DFT (PBE) run on Tl2Au (101) surface in No. 140, 9.1 Å film (remark: doubtful) finished: density of states within about 0.2 eV of the Fermi level = 0.453 states/eV per atom
DFT (PBEsol) run on AlNb3C2 in No. 194 finished: lattice constant a = 3.097 Å, lattice constant c = 19.05 Å
DFT (LDA) run on TiSn2S6 in C2/m (remark: without LO-TO splitting) finished: highest zone-center phonon frequency = 350 cm⁻¹
DFT (PBE) run on monoclinic hafnium oxide (010) surface, 10.3 Å film (remark: doubtful: it includes the strain energy of another functional's geometry) finished: surface energy = 2.57 J/m²
hybrid DFT (HSE06) run on Sb2SeTe2 in No. 166, two-dimensional structure, 2 layers finished: calculated band gap = 0.64 eV [observed: bulk Sb2SeTe2 (alloy, R-3m): band gap 0.42 eV (98 K, FTIR)]
DFT (PBEsol) run on θ-alumina (001) surface in No. 12, 10.9 Å film finished: mean distance to the nearest neighbour = 1.774 Å, distance between the film's outermost nuclei = 9.953 Å, shortest distance between two atoms = 1.716 Å
DFT (r2SCAN) run on CSi3 in P3m1 finished: lattice constant a = 3.415 Å, lattice constant c = 11.69 Å, density = 2.709 g/cm³, mean distance to the nearest neighbour = 2.024 Å, shortest distance between two atoms = 1.905 Å
WC run on ordered GeS0.5Se0.5 in No. 11, two-dimensional structure, 1 layer finished: electron affinity = 3.45 eV
r2SCAN+rVV10 run on 3R-molybdenum disulfide, two-dimensional structure, 2 layers finished: calculated smallest direct gap = 1.817 eV
PBEsol0 run on cubic spinel zinc gallate, copper substitutional on zinc, 1 in 4 finished: calculated widest gap near the Fermi level = 2.146 eV, calculated gap between filled and empty levels = 0.000 eV, net spin moment of the cell = 1 μB, largest spin moment on one atom = 0.640 μB
DFT (PBE) run on Al2GaP2As in P3m1, (11-20) surface, 3.9 Å film finished: ionization potential = 5.74 eV
DFT (LDA) run on NiVSi in No. 216, iron substitutional on nickel, 25% Fe (remark: doubtful) finished: density of states within about 0.4 eV of the Fermi level = 0.673 states/eV per atom, spin polarisation near the Fermi level = 38.50 %
DFT (PBE) run on HfTa2C3 in P-3m1 finished: bulk modulus = 296 GPa
DFT (LDA) run on FeAl in Pm-3m, (110) surface, 4.1 Å film (remark: doubtful: it includes the strain energy of another functional's geometry) finished: surface energy = 2.17 J/m²
PBE+D3(BJ) run on tetradymite-type Bi2Se2Te, two-dimensional structure, 1 layer finished: mean electron effective mass = 0.10 electron masses
DFT (PBE) run on AlGa3In2N6 in No. 156, cadmium substitutional on aluminum, 1 in 4 finished: substitution energy = 4.89 eV